compound; space group; functional; remark; result; measured
α-MnMoO4; -; GGA-PBE; -; spin magnetic moment μ_S on the manganese atom 3.96 μ_B; -
tetragonal AuBr3Cs perovskite; I4/mmm, #139; RPBE; -; ΔE_f -0.92 eV per atom; -
tetragonal C2Ce; -; LDA; -; ΔE_f -0.09 eV per atom; formation enthalpy -97.1 kJ/mol (tetragonal, 298 K)
C40 CrSi2; P6222; revTPSS; -; computed electronic band gap 0.45 eV; band gap 0.3 eV (approximate)
cubic CrN; -; GGA-PBE; -; ΔE_f -0.48 eV per atom; formation enthalpy -29 kcal/mol (γ)
AsBrHg3S4; P63mc, #186; revTPSS; -; average volume per atom 25.9 Å3/atom; -
Ni3Sn-type Mg0.75Cd0.25; -; HSE06+D3; -; T_D 349 K; Debye temperature 290 K
BrNaO3; P213, #198; PBE+D3; -; "polycrystalline shear modulus G 18.0 GPa; isotropic Young's modulus 45.2 GPa; Poisson's ratio (polycrystalline average) 0.253; elastic modulus C11 58.7 GPa; elastic modulus C12 16.4 GPa; elastic modulus C13 16.4 GPa"; shear modulus 16.69 GPa (cubic, single crystal, 300 K, Hill average of single-crystal constants, adiabatic, ultrasonic pulse), Poisson's ratio 0.265 (cubic, single crystal, 298 K, Hill average of single-crystal constants, adiabatic, ultrasonic pulse), C11 55.78 GPa (298 K, ultrasonic pulse superposition), C12 19.1 GPa (cubic, single crystal, 298 K)
PbCu2O2; C2/c; r2SCAN+rVV10; -; average volume per atom 14.6 Å3/atom; volume 15.08 Å³/atom (diffraction)
rocksalt BrK; Fm-3m, #225; BLYP; -; "polycrystalline shear modulus G 7.15 GPa; isotropic Young's modulus 17.9 GPa; Poisson's ratio (polycrystalline average) 0.252; elastic modulus C11 26.1 GPa; elastic modulus C12 5.0 GPa; elastic modulus C13 5.0 GPa"; shear modulus 7.86 GPa (NaCl structure, polycrystal, 298 K, Voigt-Reuss-Hill average of single-crystal constants, from single-crystal elastic constants), Young's modulus 26.9 GPa (cubic, single crystal), Poisson's ratio 0.276 (298 K, adiabatic, Hill average of single-crystal elastic constants, ultrasonic), C11 33.3 GPa (single crystal, 298 K), C12 5.8 GPa (cubic, single crystal, 298 K)
CoO6Ta2; P42/mnm, #136; GGA-PBE; -; "a-axis lattice constant 4.803 Å; c lattice constant 9.121 Å"; a = 4.736, c = 9.173 Å (powder X-ray diffraction at room temperature)
AuCu3-type LaPd3; -; r2SCAN+D4; -; ΔE_f -0.82 eV per atom; -
cubic perovskite BaF3Li; -; RPBE; -; static dielectric constant κ 31.6; static permittivity 11.71 (cubic)
holmium orthoferrite (FeHoO3); -; PBE+U; -; "a-axis lattice constant 5.635 Å; b-axis lattice constant 7.692 Å; c lattice constant 5.297 Å"; a = 5.591, b = 7.602, c = 5.278 Å (orthorhombic perovskite, 300 K, Pnma setting, powder X-ray diffraction, on the paper's own axes)
rocksalt SnTe; -; r²SCAN; -; a-axis lattice constant 6.370 Å; a = 6.33 Å (rock-salt, 300 K)
cristobalite-type BO4P; -; LAK; -; ΔE_f -2.46 eV per atom; -
tetragonal F2Mg; -; rVV10; -; ΔE_f -3.72 eV per atom; formation enthalpy -1124.2 kJ/mol, or -3.8839 eV/atom (sellaite, 298.15 K)
calcite-type CFeO3; -; B3LYP; -; "elastic modulus C33 136 GPa; elastic modulus C44 32.4 GPa; elastic modulus C66 43.0 GPa"; C33 125 GPa (by Brillouin spectroscopy), C44 41 GPa (by Brillouin spectroscopy), C66 59 GPa (give or take 3, by Brillouin spectroscopy)
CsLu7Se11; Cmce, #64; BLYP; -; "a-axis lattice constant 16.400 Å; b-axis lattice constant 14.219 Å; c lattice constant 20.031 Å"; a = 15.849, b = 13.858, c = 19.509 Å (293 K, diffraction, on the paper's own axes)
CsI3Sn; Pnma, #62; HSE06; it relaxed far from the starting structure; computed E_g^dir 1.22 eV; -
OsSb2; Pnnm; revPBE+D3; -; "a-axis lattice constant 5.942 Å; b-axis lattice constant 6.676 Å; c lattice constant 3.180 Å"; a = 5.938, b = 6.696, c = 3.204 Å (298 K, diffraction, on the paper's own axes)
Co3V; P63/mmc, #194; r2SCAN+rVV10; -; ΔE_f -0.05 eV per atom; -
B19 PdTi; Pmma, #51; LDA; -; average volume per atom 14.7 Å3/atom; PdTi (Pm-3m): volume 16.08 Å³/atom (diffraction)
GeTe4Zr; Cmc21, #36; PBE+D3; -; ΔE_f -0.52 eV per atom; -